DFT results

Formula & Symmetry & Case & Theory & V/N [Å^3/atom] & experiment \\
\hline
PtGa & P2₁3, #198 & - & PET-OMAD-S (machine-learned potential) & 14.7 & - \\
AgHgIn₆ & P6̄m2, #187 & -0.5% biaxial strain parallel to (0001) & PBEsol & 23.8 & - \\
2H-molybdenum ditelluride & P6₃/mmc, #194 & +3.6% uniaxial strain parallel to [11̄00] & LDA & 24.5 & unstrained MoTe2 (P63/mmc): volume 24.96 Å³/atom (diffraction) \\
MgCd2SSe2 & P-3m1 & - & PBE & 21.8 & - \\
NbMo₂WSe₈ & Pmm2, #25 & +0.75% biaxial strain parallel to (010) & GFN1-xTB (tight binding) & 19.2 & - \\
In₄Al₂N₅P & Cm, #8 & +3.6% biaxial strain parallel to (001) & PBEsol & 15.7 & - \\
Au₃Ag₂Cu₇ & P4̄m2, #115 & - & PBEsol & 13.7 & - \\
Ge₂Si₉C & P3m1, #156 & +0.8% biaxial strain parallel to (0001) & PBE+D3 & 19.5 & - \\
Ge₂BiSb₃Te₈ & R3m, #160 & +1.5% biaxial strain parallel to (0001) & rev-vdW-DF2 & 32.0 & - \\
HfTiNb2N4 & P2/m & +1.5% biaxial strain in the (001) plane & PBEsol & 10.6 & - \\
HgZn₂S₂Se & Imm2, #44 & - & PBEsol & 22.2 & - \\
4H-silicon carbide & - & -2.4% biaxial strain parallel to (0001) & Tersoff (force field) & 9.9 & unstrained SiC (27-layer polytype, R3m): volume 10.34 Å³/atom (diffraction) \\